compound & symmetry & system & functional & remark & result & experiment \\
\hline
B2 RuSi & - & +1.2% shear deformation between [001] and [110] & DFT (PBEsol) & - & energy relative to the unstrained cell 0.312 meV/atom; shear stress 0.764 GPa & - \\
Co8Si3Ge & Pm & +1.5% biaxial strain in the (001) plane & DFT (PBE) & - & net magnetic moment 0.31 μB/atom & - \\
MoPtS$_{4}$ & C2/m & - & r2SCAN meta-GGA & - & density of states within about 0.2 eV of the Fermi level 0.500 states/eV per atom & - \\
CsI & Fm-3m & - & DFT (PBEsol) & - & volume 55.6 Å³/atom & CsI (Pm-3m): volume 47.62 Å³/atom (diffraction) \\
PbSi$_{2}$C$_{3}$ & P3m1 & - & DFT (PBE) & - & density 6.370 g/cm³; mean distance to the nearest neighbour 1.940 Å; lattice constant a 3.307 Å; lattice constant c 16.49 Å; mean distance from the Pb site to its 4 nearest neighbours 2.199 Å & - \\
AgNiAsI & R3m & - & PET-OMat-S (machine-learned potential) & without LO-TO splitting & highest zone-center phonon frequency 187 cm-1 & - \\
MnCoAlSi & F-43m & -0.75% axial strain in the [111] direction & r2SCAN meta-GGA & - & mean Fermi velocity 3.505 10⁵ m/s & - \\
SnZnS$_{2}$ & R3m & - & rev-vdW-DF2 & - & hole mass (harmonic mean over directions) 0.646 m_e & - \\
cubic perovskite CdCsF3 & - & under biaxial strain of -2.4% in the (001) plane & r2SCAN meta-GGA & - & mean electron effective mass 0.42 m_e & - \\
AgGaSeTe & Cc & - & DFT (PBEsol) & - & formation energy -0.31 eV/atom & - \\
AuCu$_{3}$Sn$_{4}$ & C2 & -1% biaxial strain parallel to (001) & PET-MAD-S 1.6 (machine-learned potential) & - & volume 19.6 Å³/atom & - \\
GeSiO$_{4}$ & Cmmm & - & DFT (PBEsol) & - & lowest optical phonon at the zone centre (negative if imaginary) 181.5 cm⁻¹ & - \\
CrFeCo2N4 & Cm & - & DFT-LDA & - & density of states within about 0.2 eV of the Fermi level 0.718 states/eV per atom & - \\
GeSi$_{2}$O$_{6}$ & C222 & biaxially strained by +3% in the (001) plane, cell otherwise fixed & DFT (PBEsol) & doubtful: the differences between the cells may be largely numerical noise or rounding & mean electron effective mass 0.52 m_e & - \\
GaB$_{2}$N$_{2}$P & P3m1 & - & SCAN & - & hole mass (harmonic mean over directions) 0.370 m_e & - \\
Fe$_{2}$Ni$_{2}$N & Cmmm & - & DFT (PBE) & - & density of states within about 0.2 eV of the Fermi level 1.031 states/eV per atom; spin polarisation near the Fermi level -42.83 %; largest spin moment on one atom 2.179 μB & - \\